ordered Ga0.5Al0.5Sb [P-4m2, no. 115] by HSE06@PBE -> calculated band gap 1.3 eV
aurostibite (AuSb2) by DFT (r2SCAN) -> cell volume per atom 25 Å3/atom; vs lab value: volume 24.60 Å³/atom (diffraction)